Calculated properties

CsCl-type MnPt
functional: WC
remark: not the ground state
maximum spin magnetic moment on a single atom: 3.849 Bohr magnetons
experimental value: MnPt (P4/mmm): ordered moment = 4.3 μB (powder, for Mn, 295 K, neutron diffraction)

monoclinic ScGa3O6 in Cm
functional: SevenNet-l3i5 (machine-learned potential)
mean atomic volume: 11.6 Å^3/atom

cubic perovskite PbTiO3, started as Pmmm
functional: DFT (PBE)
remark: doubtful: it includes the strain energy of another functional's geometry
energy difference ΔE with respect to the P4mm phase: 28.35 meV per atom

HfSiC2 in R3m
functional: PET-OMat-S (machine-learned potential)
remark: without LO-TO splitting
maximum zone-center phonon frequency (no LO-TO splitting): 763 cm^-1

orthorhombic Ba2Ir2N3F3 in Fmm2
functional: r2SCAN meta-GGA
density of electronic states g(E) within roughly 0.2 eV on either side of the Fermi level: 0.364 states/eV per atom

Pb3Zr2Se7 in I4/mmm
functional: PET-OMAD-S (machine-learned potential)
mean atomic volume: 27.5 Å^3/atom

orthorhombic ordered Sn0.5Ge0.25Si0.25 in Pmm2, -0.75% biaxial strain in the (100) plane
functional: GFN1-xTB (tight binding)
mean atomic volume: 27.4 Å^3/atom

MgCd5Se3Te3 in P3m1
functional: PET-OMat-S (machine-learned potential)
incompressibility: 39 GPa

HfWTi2O8 in Pm
functional: LAK
remark: doubtful: it includes the strain energy of another functional's geometry
formation enthalpy: -3.13 eV per atom

rhombohedral ordered Lu2CTe0.5Se0.5 in R3m
functional: r2SCAN+D3(BJ)
hole effective mass m_h* harmonically averaged over directions: 0.607 mₑ

hexagonal Sc2LuAlO6 in P-6m2, +3% uniaxial strain along [0001]
functional: DFT (PBEsol)
CBM effective mass: 0.58 mₑ

orthorhombic ZnScAlO4 in Imma, on the lattice of ZnGaAlO4
functional: MACE-MPA-0+D3(BJ) (machine-learned potential)
incompressibility: 239 GPa

rutile GeO2 in P42/mnm, +1% biaxial strain in the (100) plane
functional: r2SCAN meta-GGA
mean atomic volume: 9.4 Å^3/atom
experimental value: unstrained GeO2 (P42/mnm): volume = 9.26 Å³/atom (diffraction)

trigonal IrRh2 in P-3m1, -1.6% biaxial strain in the (0001) plane
functional: DFT (PBE)
density of electronic states g(E) within roughly 0.2 eV on either side of the Fermi level: 1.187 states/eV per atom
E(ε) − E(0): 15.17 meV per atom
mean biaxial stress (tension positive): -11.18 GPa

La2GaAlO6 in P4/mmm
functional: DFT (PBEsol)
lattice parameter along the a axis: 3.821 Å
lattice parameter c: 7.644 Å
density: 6.999 g cm⁻³
mean nearest-neighbour distance: 2.051 Å
minimum first-shell coordination distance d_min of La: 2.688 Å
d_max from La to its first coordination shell: 2.717 Å

ZrTiO4 in Pc, +1.5% uniaxial strain along [100], other dimensions held
functional: DFT (PBE)
remark: doubtful
CBM effective mass: 2.24 mₑ

GaP, -2% uniaxial strain along [110]
functional: PBE+D3
hole effective mass m_h* harmonically averaged over directions: 0.221 mₑ
E(ε) − E(0): 3.640 meV per atom
uniaxial stress (+ tensile, − compressive): -2.791 GPa
experimental value: unstrained GaP (F-43m): hole mass = 0.6 m_e (single value)

WMoS2Se2 in P3m1, -1% biaxial strain in the (0001) plane
functional: PET-OMat-S+D3(BJ) (machine-learned potential)
remark: without LO-TO splitting
maximum zone-center phonon frequency (no LO-TO splitting): 444 cm^-1

RuNb3O8 in Immm
functional: DFT-LDA
Debye temperature from elastic constants: 578.9 K

rock-salt AlSb
functional: DFT (PBE)
density: 5.177 g cm⁻³
mean nearest-neighbour distance: 2.879 Å
lattice parameter along the a axis: 5.757 Å
mean bond length between the Sb site and its 6 nearest neighbours: 2.879 Å
experimental value: AlSb (sphalerite, F-43m): density = 4.218 g/cm³

δ-NbN
functional: RPBE
formation enthalpy: -0.82 eV per atom
experimental value: NbN (phase not stated): formation enthalpy = -235.1 kJ/mol (298 K)

hexagonal Ag3Sn in P-6m2
functional: DFT-LDA
density of electronic states g(E) within roughly 0.2 eV on either side of the Fermi level: 0.266 states/eV per atom
mean magnitude of the group velocity on the Fermi surface: 12.32 10⁵ m/s

LaBiGa2O6 in P-3m1
functional: DFT (PBEsol)
formation enthalpy: -2.10 eV per atom

monoclinic ZrGeSi in C2/c
functional: WC
density of electronic states g(E) within roughly 0.2 eV on either side of the Fermi level: 0.327 states/eV per atom